Formula	Space group	System	Method	Volume per atom [Å³/atom]	measured
HfW2N3	P2/m	at 5 GPa	PBE	10.6	-
ordered Ge<sub>0.1</sub>Si<sub>0.9</sub>	R3m, rhombohedral	-1% uniaxial strain along [1-100]	PBE	20.6	-
MgZn<sub>2</sub>O<sub>3</sub>	Pmm2, orthorhombic	-	r2SCAN	11.8	-
ordered Ta<sub>0.5</sub>Nb<sub>0.5</sub>N	Pmm2, orthorhombic	-	LDA	10.5	-
ScCuSTe	Pmm2	-1% uniaxial strain along [001]	PBEsol	20.6	-
Ni<sub>3</sub>Ag<sub>2</sub>CuSn<sub>2</sub>	Pm, monoclinic	+1% biaxial strain in the (010) plane	MACE-MPA-0 (machine-learned potential)	15.3	-
dicesium selenide	Fdd2, orthorhombic	-	SevenNet-0 (machine-learned potential)	50.1	-
BaPd<sub>2</sub>PAs	P4mm, tetragonal	-	PBEsol	20.7	-
Cd2STe	R3m	at 1 GPa	PBEsol	28.8	-
Sc<sub>3</sub>PbB	Pm-3m, cubic	at 6 GPa	LDA	18.0	Sc3PbB (Pm-3m) at ambient pressure: volume = 19.75 Å³/atom (diffraction)
InNaO	P4/mmm, tetragonal	-	SevenNet-0 (machine-learned potential)	17.4	-
HfPtS<sub>4</sub>	P2/m, monoclinic	-	PBE+D3(BJ)	19.7	-
ordered Hg<sub>0.5</sub>Zn<sub>0.5</sub>Se	P3m1, trigonal	P3m1 order with 12% unlike pairs	PBEsol	25.6	-
Fe<sub>2</sub>Co<sub>2</sub>Ni	C2/m, monoclinic	-	SevenNet-0 (machine-learned potential)	11.1	-
AuCoAs	P-62m, hexagonal	at 7.5 GPa	PBEsol	14.2	-
PbSrTi2O6	P4mm	+1.5% uniaxial strain along [110]	PET-OMAD-S+D3(BJ) (machine-learned potential)	11.8	-